We ran hybrid DFT (HSE06) on RbCs3H4 [Im-3m, No. 229] and found that its computed band gap is 3.09 eV.
When PbPt2 [I4/mmm, No. 139] is calculated with r²SCAN+rVV10, the computed band gap is 0.00 eV.
We ran hybrid DFT (HSE06) on PaAu3Mg2O6 [P63/mcm, No. 193] and found that its computed band gap is 2.96 eV.
When CdCl2 [R-3m, No. 166] is calculated with evGW0, the computed band gap is 5.90 eV. When it is measured, the band gap is 6.4 eV (single crystal, near-normal-incidence reflectance).